Calculated properties

According to PBE+rVV10L, the (1 0 0) surface of orthorhombic TiNiSi (12.3 Å film) (remark: doubtful: it includes the strain energy of another functional's geometry) has a γ_surf of 2.96 J/m^2.

According to DFT-r2SCAN, vanadium dioxide(R) (remark: doubtful: it includes the strain energy of another functional's geometry) has an enthalpy of formation of -2.55 eV atom⁻¹. In experiments on it, the formation enthalpy is -713 kJ/mol, or -2.46 eV/atom (tetragonal).

At the DFT-PBEsol level, the (1 1 0) surface of indium phosphide (4.2 Å film) shows a theoretical energy band gap of 1.70 eV. Experiment gives bulk InP (F-43m) a band gap of 1.35 eV (300 K).

According to DFT-PBE, Cu₃AgBr₄ (P4̄3m) has an enthalpy of formation of -0.34 eV atom⁻¹.

At the r²SCAN+D3(BJ)-ATM level, sodium selenate (Fddd) (remark: doubtful: it includes the strain energy of another functional's geometry) shows an enthalpy of formation of -1.52 eV atom⁻¹. In experiments on it, the formation enthalpy is -1076.5 kJ/mol, or -1.5939 eV/atom (298.15 K, critically evaluated selected value, solution calorimetry).

According to HSE06@PBE, the (0 1 0) surface of InGa₂Al₂As₅ (Cm) (6.2 Å film) has a theoretical energy band gap of 1.01 eV.

According to DFT-PBE, the (0 1 0) surface of SnSiO₄ (Cmmm) (6.5 Å film) has a theoretical energy band gap of 1.58 eV.

At the DFT-PBEsol level, the (110) surface of Ni3In2Bi2 (C2/m) (7.9 Å film) shows a near-Fermi-level density of states (DOS, window half-width ≈ 0.2 eV) of 0.601 states/eV per atom.

According to HSE06@PBE, an ultrathin sheet of Hf₃S₅Se (Cm) (1 layer) has a theoretical smallest direct gap of 2.035 eV. In experiments on bulk Hf3S5Se (alloy, P-3m1), the band gap is 1.73 eV (300 K, optical absorption edge).

At the MS2 level, the (11-20) surface of hcp Ag (P63/mmc) (8.8 Å film) (remark: doubtful: it includes the strain energy of another functional's geometry) shows a γ_surf of 1.13 J/m^2. Measurements on Ag (Fm-3m) find a mean surface energy of 1.14 J/m² (crystal-vapor).

According to DFT-PBE, the (0 1 0) surface of SnGeSi₄ (Imm2) (4.0 Å film, hydrogen-capped) has an EA of 3.28 eV.

According to DFT-r2SCAN, tantalum incorporated on the titanium sublattice (Ta(Ti)) in C54 titanium digermanide (Fddd) (12.5% Ta) has a cell parameter a of 5.031 Å, a cell length b of 8.627 Å, a unit-cell parameter c of 8.758 Å, a doped-site bond distance d_avg, averaged over the 10 nearest neighbours of 2.796 Å and a volumetric strain based on volume per atom of 0.154 %.